Simulation summary

## Al2 C1 O1 V4 in P$\bar{3}$m1, #164
DFT (PBE) results
remark: doubtful: it includes the strain energy of another functional's geometry
formation energy per atom: -0.78 eV atom⁻¹

## O2 Ti1 in P4$_{2}$/nmc, #137, at a pressure of 7.5 GPa
Buckingham (force field) results
atomic volume: 9.2 Å3/atom
lab value: O2 Ti1 (P42/mnm) at ambient pressure: volume = 10.39 Å³/atom (diffraction)

## Cu3 In2 Ni3 in R$\bar{3}$m, #166
r2SCAN meta-GGA results
remark: doubtful: it includes the strain energy of another functional's geometry
formation energy per atom: 0.01 eV atom⁻¹

## O6 Pb1 Sn1 Ti2 in P4/mmm, #123
DFT (PBE) results
hole effective mass (harmonic mean over directions): 0.417 m_e

## Sb4As3I3 in Cm, +1.5% uniaxial strain along [001]
PBE+D3(BJ) results
DOS within ~0.2 eV of E$_{F}$: 0.165 states/eV per atom
total energy per atom referenced to zero strain: 0.731 meV per atom
tension-positive uniaxial stress: 0.488 GPa

## Co2NiAl4 in Cm
WC results
net magnetization: 0.10 μ_B/atom

## O8 Si1 Ti3 in C2/m, #12, biaxially strained by +1.6% in the (001) plane, cell otherwise fixed
PET-OMat-S (machine-learned potential) results
total energy per atom referenced to zero strain: 8.178 meV per atom
mean in-plane normal stress in the tension-positive convention: 7.965 GPa

## Hf1 N4 Nb1 Zr2 in R3m, #160, -1.5% uniaxial strain parallel to [0001]
MACE-MPA-0 (machine-learned potential) results
total energy per atom referenced to zero strain: 2.054 meV per atom
tension-positive uniaxial stress: -3.696 GPa

## Pt2 Rb1 S3 in R$\bar{3}$m, #166
MACE-MPA-0 (machine-learned potential) results
atomic volume: 25.3 Å3/atom

## HfZr2N3 in P2/m
r2SCAN meta-GGA results
atomic volume: 11.9 Å3/atom

## Cd3 In2 Pt3 in Pmm2, #25
DFT (PBE) results
first-shell Cd bond distance (max.): 3.237 Å

## α-LiAlO$_{2}$, +2.4% strain along [1$\bar{1}$00], no Poisson relaxation
SCAN results
calculated VBM–CBM gap: 6.60 eV

## Cs1 Ni1 O9 P3 in R3, #146
HSE06 hybrid DFT results
calculated VBM–CBM gap: 6.08 eV

## Ba3LaPb2 in Immm
MACE-MPA-0 (machine-learned potential) results
lowest ω$_{opt}$(Γ) (< 0 if imaginary): 29.12 1/cm

## Ga3 N2 P1 in P6$_{3}$mc, #186
DFT (PBEsol) results
formation energy per atom: -0.32 eV atom⁻¹

## S3 Ti1 Y1 in Pm$\bar{3}$m, #221
PET-OMat-S (machine-learned potential) results
G$_{H}$: 26.73 GPa
E$_{Hill}$: 73.18 GPa
C$_{11}$: 165.2 GPa
C$_{12}$: 57.04 GPa
C$_{44}$: 15.98 GPa

## In2 Mn1 Sr1 in P4/nmm, #129
PET-OMat-S (machine-learned potential) results
remark: doubtful: it relaxed to a cell whose proportions differ from the given one's by over 8%
lowest ω$_{opt}$(Γ) (< 0 if imaginary): 24.44 1/cm

## HfZrSn2S8 in C2/m
r2SCAN meta-GGA results
lattice parameter a: 12.80 Å
unit-cell edge length b: 7.344 Å
c lattice constant: 7.339 Å
mass density: 4.461 g/cc
mean nearest-neighbor separation: 2.552 Å
angle between the a and c axes of the conventional cell: 124.5 °

## ordered Sn$_{0.2}$Si$_{0.8}$C in P3m1, #156
GLLB-SC results
hole effective mass (harmonic mean over directions): 0.589 m_e

## ordered Ta$_{0.5}$Nb$_{0.5}$MoS$_{4}$ in Pm, #6, -1.2% uniaxial strain parallel to [010]
rVV10 results
DOS within ~0.4 eV of E$_{F}$: 0.531 states/eV per atom
total energy per atom referenced to zero strain: 1.541 meV per atom
tension-positive uniaxial stress: -2.237 GPa

## Mn2HfSi2 in Pbcm
DFT (PBE) results
formation energy per atom: -0.61 eV atom⁻¹

## ordered Hf$_{0.5}$Ti$_{0.5}$GeSi in F222, #22, (001) biaxial strain, ε = +2.4%
PET-OMAD-S (machine-learned potential) results
total energy per atom referenced to zero strain: 13.21 meV per atom
mean in-plane normal stress in the tension-positive convention: 5.384 GPa

## Ge9 Si2 Sn1 in P3m1, #156, biaxially strained by +2.4% in the (0001) plane, cell otherwise fixed
DFT (PBEsol) results
calculated VBM–CBM gap: 0.00 eV

## Co4 Fe5 Pd1 in P4/mmm, #123
MS2 results
remark: doubtful: it includes the strain energy of another functional's geometry
formation energy per atom: -0.16 eV atom⁻¹

## Gd1 La1 Ru4 Si4 in Cmmm, #65, (010) biaxial strain, ε = +1%
DFT (PBEsol) results
calculated VBM–CBM gap: 0.00 eV

## Ge2 O6 Sn1 in C2/c, #15, (001) biaxial strain, ε = +1%
HSE06@PBE results
calculated lowest direct bandgap: 4.069 eV

## Co6 Ge6 Hf1 in P6/mmm, #191, -2.4% uniaxial strain parallel to [1$\bar{1}$00]
SevenNet-l3i5 (machine-learned potential) results
total energy per atom referenced to zero strain: 4.016 meV per atom
tension-positive uniaxial stress: -4.100 GPa

## B1 YSe, (001) biaxial strain, ε = +1.2%
DFT-LDA results
lowest ω$_{opt}$(Γ) (< 0 if imaginary): 206.3 1/cm

## SnMoS4 in P-6m2
rVV10 results
remark: doubtful: the gap is so narrow that the bands may be crossed or inverted
calculated lowest direct bandgap: 1.073 eV

## In7CCl12 in R-3
PET-MAD-S 1.6 (machine-learned potential) results
compression modulus: 25 GPa

## dwornikite (H$_{2}$NiSO$_{5}$), +1% uniaxial strain parallel to [001]
DFT (PBE) results
atomic volume: 9.9 Å3/atom
lab value: unstrained H2NiSO5 (C2/c): volume = 9.49 Å³/atom (113 K, diffraction)

## ordered Ge$_{0.25}$Si$_{0.75}$ in Pm, #6
DFT (PBE) results
lattice parameter a: 6.781 Å
unit-cell edge length b: 3.924 Å
c lattice constant: 9.595 Å
mass density: 3.061 g/cc
mean nearest-neighbor separation: 2.384 Å
angle between the a and c axes of the conventional cell: 90.03 °